First-principles data

| Formula | Space group | experimental value | Functional | Remark | Formation energy [eV per atom] |
|---|---|---|---|---|---|
| Cd1 Cl3 Cs1 | P6_3/mmc | Cd1 Cl3 Cs1 (6-layer polytype, P63/mmc): formation enthalpy = -873 kJ/mol (powder, 298.1 K, solution calorimetry) | r²SCAN | - | -1.80 |
| Br3 Cl1 I2 Rb2 Zr1 | Fmm2 | - | r²SCAN+rVV10+SOC | - | -1.97 |
| Co1 Si1 V1 | F-43m | - | PET-OMat-S (machine-learned potential) | - | -0.54 |
| ScTi2PdN | I4/mcm | - | GGA-PBEsol | - | -1.19 |
| As1 Pd1 Rh1 | F-43m | - | AM05 | - | -0.39 |
| Co2IrSi3 | P4/mmm | - | MACE-MPA-0 (machine-learned potential) | - | -0.37 |
| As2 Ga2 In1 Sb1 | Cm | - | vdW-DF3-opt1 | doubtful: it includes the strain energy of another functional's geometry | -0.20 |
| GaAl2BP4 | Pm | - | optPBE-vdW | - | -0.45 |